DFT results

MgZnTe2 (P-4m2), +1.5% biaxial strain in the (100) plane by LDA -> calculated band gap 1.4 eV
Ta2O5 (Pmmn) by LDA -> calculated band gap 2.2 eV; vs experiment: Ta2O5 (Amm2): band gap 4.0 eV (powder, diffuse reflectance)
Sc4NiPt3Sb4 (P-43m) by GGA-PBEsol -> calculated band gap 0.3 eV
In3AlP2Sb2 (Cmm2), on the lattice of In3AlP2As2 by HSE -> calculated band gap 1.1 eV